TaNb2CP2 in Cm
functional: AM05
heat of formation: -0.66 eV atom⁻¹

zinc-blende ZnO
functional: hybrid DFT (HSE06)
calculated band gap E_g: 2.37 eV
observed: band gap = 3.27 eV (zinc blende)

hcp Li in No. 194
functional: PET-MAD-S 1.6 (machine-learned potential)
V/N: 21.1 Å3/atom
observed: volume = 21.34 Å³/atom (78 K, diffraction)

trigonal ordered Cd0.5Zn0.5O in No. 156, under biaxial strain of +4.5% in the (0001) plane
functional: SevenNet-0+D3(BJ) (machine-learned potential)
V/N: 14.8 Å3/atom

hexagonal C1 Ta1 in No. 194, NiAs-type starting geometry
functional: PET-OMat-S (machine-learned potential)
V/N: 11.8 Å3/atom
observed: C1 Ta1 (Fm-3m): volume = 11.04 Å³/atom (diffraction)

HfNb2VC4 in R3m, -1% biaxial strain in the (0001) plane
functional: MACE-MPA-0 (machine-learned potential)
energy relative to the unstrained structure: 3.799 meV atom⁻¹
average in-plane stress (σ_xx + σ_yy)/2 (tensile > 0): -5.552 GPa

cubic Al1 W3 in No. 223
functional: DFT (r2SCAN)
V/N: 15.4 Å3/atom

Ga1 N1, under biaxial strain of -0.75% in the (0001) plane
functional: GW (G₀W₀@PBE)
calculated E_g (direct): 2.970 eV
observed: unstrained Ga1 N1 (2H, P63mc): band gap = 3.39 eV (300 K)

monoclinic Pt2 Se4 Te2 V1 in No. 12
functional: PBE+D3(BJ)
calculated band gap E_g: 0.00 eV

Heusler MnPd2Al in Fm-3m
functional: DFT (LDA)
density of states within about 0.2 eV of the Fermi energy: 0.497 states/eV per atom
average Fermi velocity: 5.889 10⁵ m/s
degree of spin polarisation around E_F: -22.82 %
maximum atom-resolved spin moment: 3.474 μB
observed: MnPd2Al (cubic, Pm-3m): ordered moment = 4.4 μB (for Mn, 4.2 K)

Sr2ZrSi2O8 in P4bm
functional: DFT (r2SCAN)
remark: doubtful
directionally averaged hole effective mass (harmonic mean): 3.972 m_0

cubic Ir4 Sc1 Y1 in No. 216
functional: PET-OMat-S (machine-learned potential)
Hill-averaged shear modulus G_H: 87.95 GPa
Hill-averaged Young's modulus: 230.5 GPa
elastic modulus C11: 289.9 GPa
elastic modulus C12: 158.8 GPa
elastic modulus C44: 107.0 GPa

monoclinic Mn1 O3 P1 in No. 12
functional: rev-vdW-DF2
net magnetic moment μ: 1.00 μB per atom

Mo
functional: DFT-PBEsol
density of states within about 0.2 eV of the Fermi energy: 0.627 states/eV per atom
average Fermi velocity: 7.766 10⁵ m/s
unscreened plasma energy averaged over polarisation directions: 8.535 eV
orientationally averaged ρλ figure of merit: 6.086 10⁻¹⁶ Ω m²
observed: plasma energy = 7.2 eV (295 K, Drude fit); Mo (Im-3m): product of resistivity and mean free path = 6.2 10⁻¹⁶ Ω m² (film, 295 K, by Fuchs' model, Fuchs-Sondheimer fit of resistivity against thickness)

Hf2N2S in P63/mmc, -3% biaxial strain in the (0001) plane
functional: DFT-PBEsol
directionally averaged hole effective mass (harmonic mean): 0.408 m_0
energy relative to the unstrained structure: 33.38 meV atom⁻¹
average in-plane stress (σ_xx + σ_yy)/2 (tensile > 0): -13.30 GPa

tetragonal ordered CsPbCl1.5Br1.5 in No. 115
functional: DFT (r2SCAN)
V/N: 39.3 Å3/atom

monoclinic ordered Hg0.25Zn0.75S in No. 6, 6 GPa
functional: PBE0@PBE
calculated band gap E_g: 3.20 eV

monoclinic ordered Al0.25Ga0.75N in No. 6
functional: PET-MAD-S 1.6 (machine-learned potential)
V/N: 11.1 Å3/atom

monoclinic Al2 In1 N3 in No. 8
functional: MACE-MPA-0 (machine-learned potential)
V/N: 12.2 Å3/atom

cubic Cs2 F6 Ga1 Na1 in No. 225
functional: PBE+D3(BJ)
Poisson's ratio (Hill): 0.287
longitudinal sound velocity v_l (polycrystalline): 3.728 km/s
polycrystalline shear wave velocity: 2.038 km/s
Debye temperature from elastic constants: 264.4 K

Zn7Mg in P-6m2
functional: PET-OMat-S (machine-learned potential)
bulk modulus B: 65 GPa

Ni
functional: DFT (r2SCAN)
density of states within about 0.2 eV of the Fermi energy: 1.383 states/eV per atom
average Fermi velocity: 3.315 10⁵ m/s
degree of spin polarisation around E_F: -79.68 %
maximum atom-resolved spin moment: 0.752 μB
observed: ordered moment = 0.6 μB (for Ni, reduced to saturation at 0 K)

WPtS4 in C2/m, at 3 GPa
functional: PBE+D3(BJ)
V/N: 18.0 Å3/atom

trigonal ordered PtS0.25SeTe0.75 in No. 156, under biaxial strain of +0.75% in the (0001) plane
functional: PBE+D3(BJ)
cell length a: 3.889 Å
cell parameter along the c axis: 19.25 Å
mass per unit volume: 9.952 g/cm³
average nearest-neighbor distance: 2.584 Å
minimum first-shell distance around Te: 2.639 Å
distance from tellurium to the furthest atom in its first coordination sphere: 2.673 Å